Computed values

Experiment gives unstrained BiVO4 (Pbcn) a volume of 13.51 Å³/atom (diffraction). We ran PBEsol on tetragonal scheelite bismuth orthovanadate (+1.6% equibiaxial strain in (001)) and found that its volume is 12.8 Å³/atom.